First-principles data

Al7InGa2P10 (Pm) by MACE-MPA-0+D3(BJ) (machine-learned potential) → compression modulus 94 GPa
orthorhombic ordered InP0.5As0.5(1 0 0) surface (No. 31), film thickness 8.6 Å by WC (remark: doubtful: it includes the strain energy of another functional's geometry) → E_surf 0.6 J m-2
orthorhombic TiV3O8 (No. 65), N_O (site 1 of 3), 1 of 16 replaced by DFT-r2SCAN → D(E) averaged from about 0.4 eV below to about 0.4 eV above EF 0.257 states/eV per atom, spin polarization near the Fermi level 98.32 %, M_tot per cell 5 μ_B, maximum local spin moment 1.067 μ_B
monoclinic ordered Ge0.25Si0.75O2 (No. 5), V_O[0] (site 2 of 4), 24-atom host supercell by DFT (LDA) → average outward movement of the atoms coordinating the defect site -0.280 Å, maximum displacement of a host atom from its unrelaxed position 0.440 Å
monoclinic Cd2Zn2S3Se (No. 6) by PBEsol+D3(BJ) (remark: doubtful: it includes the strain energy of another functional's geometry) → formation energy per atom -0.7 eV per atom
tetragonal In2GaP3(1 0 0) surface (No. 119), film thickness 10.1 Å by PBEsol+D3(BJ) → conduction band minimum below the vacuum level 4.1 eV
orthorhombic CdHgSeTe (No. 25), Te_Hg[0], 32-atom host supercell by DFT (LDA) (remark: doubtful: the moment doesn't fit the electron count, so bands are partly filled on this k-mesh) → M_tot per cell 1.858 μ_B, maximum local spin moment 0.912 μ_B
rhombohedral ordered Sc0.5In0.5N(11-20) surface (No. 166), film thickness 6.5 Å by DFT-PBEsol → E_surf 2.1 J m-2
trigonal PtTe2 (No. 164), Pt_i[0], Te-rich case, periodic cell with 27 atoms by optB88-vdW (remark: doubtful: it includes the strain energy of another functional's geometry) → formation energy E_f 3.1 eV
InGaSc2O6 (R3) by DFT-PBEsol → density 5.382 g/cc, nearest-neighbor distance averaged over all atoms 2.021 Å, lattice parameter along the a axis 5.289 Å, c 14.15 Å, avg. distance from Sc to its 6 NNs 2.121 Å
monoclinic WMo3Te5Se3 (No. 6) by LAK → calculated bandgap 1.0 eV
hexagonal BN (No. 187), 2D sheet, 3-layer stack by HSE06@PBE → calculated bandgap 5.7 eV; vs measured: BN (P-6m2): optical gap 5.83 eV (film, 1 layer, UV-vis absorption)